First-principles data

formula  symmetry  case  functional  remark  result  experiment
SrAuAl  Pnma  on the lattice of CaAuAl  PBEsol  -  density of states N(E) averaged over approximately EF ± 0.4 eV 0.436 states/eV per atom  -
ZnNbVO6  Cm  +2% uniaxial strain along [100]  mTASK  -  computed direct band gap 3.290 eV  -
Cs2Ru4As3P  Amm2  -  r2SCAN  -  E_form -0.57 eV per atom  -
U2Ni3Al  P63/mmc  +0.8% uniaxial strain along [11-20]  PBEsol  -  magnetization M 0.35 μB per atom  -
Sc2GeCl2  R-3m  -  rev-vdW-DF2  -  E_form -1.66 eV per atom  -
C20H20F6O4PS12  P-1  at 6 GPa  r²SCAN+D3(BJ)  without LO-TO splitting  ω_max(Γ) 3227 cm⁻¹  -
Mo4Ru6CoNi  Cm  +1.5% uniaxial strain along [001]  HISS  -  density of states N(E) averaged over approximately EF ± 0.4 eV 0.687 states/eV per atom  -
Sn2Te3  R-3m  -  rVV10  -  volume per atom 33.7 Å³/atom  -
HZO  P-4m2  +1.2% biaxial strain in the (001) plane  PBEsol  doubtful  harmonic mean of the directional hole effective masses 1.456 m0  -
MgSc2SnN4  Pmm2  -  r²SCAN0  -  volume per atom 13.1 Å³/atom  -
SmSF  P4/nmm  at 16 GPa  mTASK  -  magnetization M 1.67 μB per atom  -
CdI2-type titanium ditelluride  -  -0.5% uniaxial strain along [11-20]  HISS  -  density of states N(E) averaged over approximately EF ± 0.2 eV 0.242 states/eV per atom; mean Fermi velocity ⟨vF⟩ 4.650 10⁵ m/s  -
Ag3TlGa2Se6  I-4  -  PET-OMAD-S (machine-learned potential)  -  volume per atom 25.6 Å³/atom  -
Pt4Zr4CN  C2/m  -  HSE06  doubtful: it includes the strain energy of another functional's geometry  E_form 0.27 eV per atom  -
Zn2SnSe4  I-42m  -  r2SCAN  -  c33 60.41 GPa; c44 32.00 GPa; Hill-averaged Poisson ratio 0.250; vL (polycrystal) 3.591 km/s; polycrystalline transverse sound velocity 2.072 km/s; Debye temperature from elastic wave velocities 232.2 K  -
MgTiTe2  P63/mmc  -  PET-OMat-S (machine-learned potential)  -  lowest optical phonon frequency at Γ (imaginary shown as negative) 51.66 cm⁻¹  -
Mn2Ir5Rh5  Pmmm  +4.5% shear strain between [010] and [100]  LDA  -  magnetization M 0.29 μB per atom  -
Rh4CuAl5  P4/mmm  -  r2SCAN  -  volume per atom 13.2 Å³/atom  -
CV2  P-3m1  -1.2% uniaxial strain along [0001]  PBEsol  -  volume per atom 10.5 Å³/atom  unstrained CV2 (Pbcn): volume = 10.99 Å³/atom (diffraction)
Ba2HfSe4  P21/m  -  r²SCANh  -  computed direct band gap 3.097 eV  -
CoPt3  Pmmn  -  SevenNet-l3i5 (machine-learned potential)  -  Voigt–Reuss–Hill shear modulus 77.89 GPa; aggregate Young's modulus Y (VRH) 211.4 GPa; Hill-averaged Poisson ratio 0.357; vL (polycrystal) 4.388 km/s; polycrystalline transverse sound velocity 2.069 km/s; Debye temperature from elastic wave velocities 283.0 K  -
SrMnPb  P4/nmm  -  PBEsol+SOC  not the ground state  density of states N(E) averaged over approximately EF ± 0.2 eV 0.836 states/eV per atom; largest atomic spin magnetic moment 3.769 Bohr magnetons; magnitude of the largest atomic orbital magnetic moment 0.062 Bohr magnetons  -
Ta3NbW2Ag2  Pmm2  at 3 GPa  PBEsol  -  volume per atom 16.7 Å³/atom  -
MgTi3Ru4  R-3m  +2% biaxial strain in the (0001) plane, other dimensions held  r2SCAN  -  average distance from each atom to its closest neighbor 2.616 angstrom; minimum distance from Ru to its nearest neighbors 2.552 angstrom; first-shell Ru bond distance (max.) 3.089 angstrom  -